Calculated properties

At the r²SCAN level, Al7P2As2Sb3 (R3m) shows an atomic volume of 24.9 Å^3/atom.
According to MACE-MPA-0 (machine-learned potential), AgAuN2O6 (P2) (under 4 GPa pressure) has an atomic volume of 13.2 Å^3/atom.
According to r²SCAN, In4NSb3 (R3m) (at 3 GPa) has an atomic volume of 28.4 Å^3/atom.
At the GFN1-xTB (tight binding) level, InAl5P6 (C222) (-1.5% biaxial strain in the (001) plane) shows an atomic volume of 22.0 Å^3/atom.
At the WC level, Ni3Sb (Pm-3m) shows an atomic volume of 12.5 Å^3/atom. In the lab, Ni3Sb (Pmmn) shows a volume of 13.02 Å³/atom (diffraction).
According to r²SCAN, Zr5Te4 (I4/m) has an atomic volume of 25.4 Å^3/atom. Experimentally, it has a volume of 24.74 Å³/atom (293 K, diffraction).
According to EAM (force field), CoCu5 (C2/m) has an atomic volume of 11.7 Å^3/atom.
At the SevenNet-l3i5 (machine-learned potential) level, Y2Pt2In (P4/mbm) shows an atomic volume of 22.5 Å^3/atom.